{"formula": "TaNi4Cu", "sg": "F-43m", "xc": "r²SCAN", "formation energy per atom [eV atom⁻¹]": -0.19}
{"formula": "Al5N2As3", "sg": "Imm2", "xc": "MACE-MPA-0 (machine-learned potential)", "remark": "doubtful: it relaxed to a cell whose proportions differ from the given one's by over 8%", "formation energy per atom [eV atom⁻¹]": -0.66}
{"formula": "Hg2Zn2SSe3", "sg": "R3m", "xc": "optPBE-vdW", "formation energy per atom [eV atom⁻¹]": -0.40}
{"formula": "Sc6CuP2", "sg": "P-62m", "xc": "DFT-LDA", "remark": "doubtful", "formation energy per atom [eV atom⁻¹]": -0.78}
{"formula": "CdZn3Se3Te", "sg": "Cm", "xc": "r²SCAN", "formation energy per atom [eV atom⁻¹]": -0.71}
{"formula": "cubic zirconium trialuminide", "xc": "GGA-PBEsol", "formation energy per atom [eV atom⁻¹]": -0.49, "experimental value": "ZrAl3 (I4/mmm): formation enthalpy -206 kJ/mol, or -0.535 eV per atom (at 298 K, by solution calorimetry)"}
{"formula": "Hf2Mo", "sg": "P-3m1", "xc": "GGA-PBEsol", "formation energy per atom [eV atom⁻¹]": 0.04}
{"formula": "Mo2CSi", "sg": "P63/mmc", "xc": "mBEEF", "formation energy per atom [eV atom⁻¹]": -0.03}
{"formula": "GaAl5P3As3", "sg": "P3m1", "xc": "PET-OMAD-S (machine-learned potential)", "formation energy per atom [eV atom⁻¹]": -0.47}
{"formula": "Zr3Ir6Fe2Co", "sg": "C2/m", "xc": "GGA-PBEsol", "formation energy per atom [eV atom⁻¹]": -0.51}
{"formula": "AlB4N5", "sg": "I-4m2", "xc": "DFT-LDA", "remark": "doubtful: it includes the strain energy of another functional's geometry", "formation energy per atom [eV atom⁻¹]": -1.43}
{"formula": "Sc2PdAg", "sg": "P4/mmm", "xc": "r²SCAN", "formation energy per atom [eV atom⁻¹]": -0.60}
{"formula": "K5AuI2Br2", "sg": "Cm", "xc": "PET-OMAD-S (machine-learned potential)", "formation energy per atom [eV atom⁻¹]": -1.37}
{"formula": "ScB4N5", "sg": "I-4m2", "xc": "r²SCAN", "formation energy per atom [eV atom⁻¹]": -1.00}
{"formula": "TaNbN2", "sg": "Pmc21", "xc": "HSE", "remark": "doubtful: it includes the strain energy of another functional's geometry", "formation energy per atom [eV atom⁻¹]": -0.84}
{"formula": "Sc3Au2Zn3", "sg": "P-62m", "xc": "DFT-LDA", "remark": "doubtful: it includes the strain energy of another functional's geometry", "formation energy per atom [eV atom⁻¹]": -0.52}
{"formula": "CsMgAgTe2", "sg": "I-4m2", "xc": "PET-OMAD-S+D3(BJ) (machine-learned potential)", "formation energy per atom [eV atom⁻¹]": -0.77}
{"formula": "Ag2CdGeSe2Te2", "sg": "C2", "xc": "r2SCAN+SOC", "formation energy per atom [eV atom⁻¹]": -0.28}
{"formula": "Na4HCl2Br", "sg": "P2/m", "xc": "vdW-DF-cx", "formation energy per atom [eV atom⁻¹]": -1.62}
{"formula": "Nb2Ni", "sg": "Fmmm", "xc": "HSE", "formation energy per atom [eV atom⁻¹]": -0.07}
{"formula": "Be4Zn2S3Se3", "sg": "P3m1", "xc": "r²SCAN", "formation energy per atom [eV atom⁻¹]": -0.97}
{"formula": "Ti5Ru", "sg": "Cmmm", "xc": "RPA@r2SCAN", "formation energy per atom [eV atom⁻¹]": -0.22}
{"formula": "Mo2SiGe3", "sg": "Cm", "xc": "DFT-LDA", "remark": "doubtful: it includes the strain energy of another functional's geometry", "formation energy per atom [eV atom⁻¹]": -0.30}
{"formula": "Pt4Si3Ge5", "sg": "P-43m", "xc": "rMS-RPBEl", "formation energy per atom [eV atom⁻¹]": -0.39}